YScSi₂O₇ (C2, No. 5) (-2% biaxial strain in the (001) plane) was studied in GGA-PBE, where its calculated bandgap energy equals 4.68 eV.
Within GGA-PBE, NbNi3 (I4/mmm) (at 6 GPa) is found to have a calculated bandgap energy of 0.00 eV.
Within GGA-PBEsol, Cs2SnGeBr6 (P4/m) (+0.8% biaxial strain in the (100) plane) is found to have a calculated bandgap energy of 0.23 eV. As measured, unstrained Cs2SnGeBr6 (alloy, Pm-3m) has a band gap of 1.9 eV (diffuse reflectance).
WSSe (P-3m1) was studied in HSE06@PBE, where its calculated bandgap energy equals 1.16 eV. In the lab, WSSe (P3m1) shows an optical gap of 1.9 eV (film, 1 layer, 0 K, photoluminescence).